First-principles data

RbNaPH (P3m1) by MACE-MPA-0 (machine-learned potential) => lowest optical phonon frequency at Γ (imaginary shown as negative) 80.47 cm^-1
indium aluminum phosphide (InAl3P4) (No. 115), under an applied pressure of 0.5 GPa by PBEsol (remark: without LO-TO splitting) => ω_max(Γ) 453 cm^-1
CsNaSe (P-6m2), on the lattice of CsNaS by vdW-DF3-opt1 => theoretical smallest direct gap 1.822 eV
Ag-Zn compound Ag2Zn (No. 139), biaxial ε_∥ = +1.2%, (100) plane by r2SCAN => strain component in the direction normal to (100) -1.729 %
Ta-W-Ir compound Ta2WIr (No. 225) by rSCAN (remark: doubtful: it includes the strain energy of another functional's geometry) => ΔE_f -0.35 eV per atom
β-MoSi2 (No. 180), biaxial ε_∥ = -1.2%, (10-10) plane by r2SCAN => cell volume per atom 13.1 Å³ per atom [experiment: unstrained MoSi2 (I4/mmm): volume 13.42 Å³/atom (diffraction)]
Ru-Cu-Al compound RuCuAl (No. 69) by PBEsol => polycrystalline longitudinal sound velocity 5.631 km/s, S-wave velocity of the polycrystalline material 2.462 km/s, Debye temperature from elastic constants 350.0 K
Ga2In2Te5Se (No. 8) by PET-OMat-S+D3(BJ) (machine-learned potential) => lowest optical phonon frequency at Γ (imaginary shown as negative) 23.27 cm^-1
calcium tantalum nitride (CaTaN2) (No. 166) by optB88-vdW => cell volume per atom 12.1 Å³ per atom
BSeCl (Amm2), +2% uniaxial strain along [010], other dimensions held by PET-OMAD-S+D3(BJ) (machine-learned potential) (remark: doubtful: it relaxed to a cell whose proportions differ from the given one's by over 8%) => E_strain 0.444 meV per atom, σ_uniaxial (tensile > 0) 0.319 GPa
Ru-Cu-Zn compound RuCuZn2 (No. 123) by PBEsol (remark: without LO-TO splitting) => ω_max(Γ) 268 cm^-1
AgCu2AsTe4 (No. 121) by r2SCAN (remark: without LO-TO splitting) => ω_max(Γ) 195 cm^-1